Computed values

With DFT-r2SCAN, we obtain for C15 TaV2 in No. 227 a mean atomic volume of 15 Å³ per atom. Experimentally, TaV2 (Fd-3m) has a volume of 15.29 Å³/atom (diffraction). With DFT-PBEsol, we obtain for ordered Ge0.75Si0.25 in No. 156 ((0001) plane strained biaxially by -4.5%) a mean atomic volume of 20 Å³ per atom. Calculations on alpha-Zr in P63/mmc (at 4 GPa) with optB86b-vdW yield a mean atomic volume of 22 Å³ per atom. As measured, Zr (P63/mmc) at ambient pressure has a volume of 23.28 Å³/atom (diffraction). With PET-OMat-S (machine-learned potential), we obtain for TiCuAl in No. 107 a mean atomic volume of 15 Å³ per atom. With PET-OMAD-S (machine-learned potential), we obtain for α-quartz SiO2 in P3121 (-1.2% biaxial strain in the (0001) plane) a mean atomic volume of 13 Å³ per atom. As measured, unstrained SiO2 (P3121) has a volume of 12.58 Å³/atom (diffraction). With DFT-PBEsol, we obtain for β-BaCu2S2 a mean atomic volume of 18 Å³ per atom. Experimentally, BaCu2S2 (Pnma) has a volume of 19.51 Å³/atom (diffraction). Calculations on wurtzite InN ((0001) plane strained biaxially by +3%) with revPBE+D3(BJ) yield a mean atomic volume of 16 Å³ per atom. Experimentally, unstrained InN (P63mc) has a volume of 15.39 Å³/atom (diffraction). With DFT (LDA), we obtain for δ-HAlO2 in No. 31 a mean atomic volume of 7 Å³ per atom. When it is measured, the volume is 7.05 Å³/atom (diffraction). With DFT-r2SCAN, we obtain for CaCuO2 in P4/mmm a mean atomic volume of 12 Å³ per atom. Calculations on SrZn5 in No. 191 with rev-vdW-DF2 yield a mean atomic volume of 19 Å³ per atom. Experiment gives SrZn5 (Pnma) a volume of 19.59 Å³/atom (diffraction). With DFT-PBEsol, we obtain for wurtzite ZnO a mean atomic volume of 12 Å³ per atom. Measurements on it find a volume of 11.90 Å³/atom (293 K, diffraction). Calculations on CO2 in I-42d with rev-vdW-DF2 yield a mean atomic volume of 8 Å³ per atom. Experimentally, CO2 (Pa-3) has a volume of 14.82 Å³/atom (150 K, diffraction). With DFT-PBE, we obtain for beta-AgI in P63mc a mean atomic volume of 37 Å³ per atom. Experiment gives it a volume of 34.03 Å³/atom (diffraction). With CHGNet 0.3.0 (machine-learned potential), we obtain for zinc-blende InP in F-43m (+1.5% uniaxial strain along [001]) a mean atomic volume of 26 Å³ per atom. In experiments on unstrained InP (F-43m), the volume is 25.41 Å³/atom (diffraction). With DFT-PBEsol, we obtain for SrAs in No. 189 a mean atomic volume of 30 Å³ per atom. With DFT-PBEsol, we obtain for half-Heusler ScAuSn in No. 216 a mean atomic volume of 22 Å³ per atom. As measured, it has a volume of 22.04 Å³/atom (diffraction). With DFT-PBEsol, we obtain for ZrWGe2 in P-6m2 a mean atomic volume of 18 Å³ per atom. Calculations on InBN2 in No. 115 with PET-OMAD-S (machine-learned potential) yield a mean atomic volume of 10 Å³ per atom. Calculations on PtCu in No. 141 with DFT-PBEsol yield a mean atomic volume of 13 Å³ per atom. With DFT-PBE, we obtain for Hf2TiN3 in No. 139 a mean atomic volume of 11 Å³ per atom. Calculations on BaAlGa in No. 187 with DFT-r2SCAN yield a mean atomic volume of 30 Å³ per atom. With DFT-PBEsol, we obtain for B32 LiCd a mean atomic volume of 18 Å³ per atom. Calculations on Nb3Ir in Pm-3n with DFT-r2SCAN yield a mean atomic volume of 17 Å³ per atom. When Nb3Ir (Pm-3n) is measured, the volume is 16.89 Å³/atom (diffraction). With DFT-r2SCAN, we obtain for face-centered cubic Ir (under 5 GPa) a mean atomic volume of 14 Å³ per atom. As measured, Ir (Fm-3m) at ambient pressure has a volume of 14.15 Å³/atom (diffraction).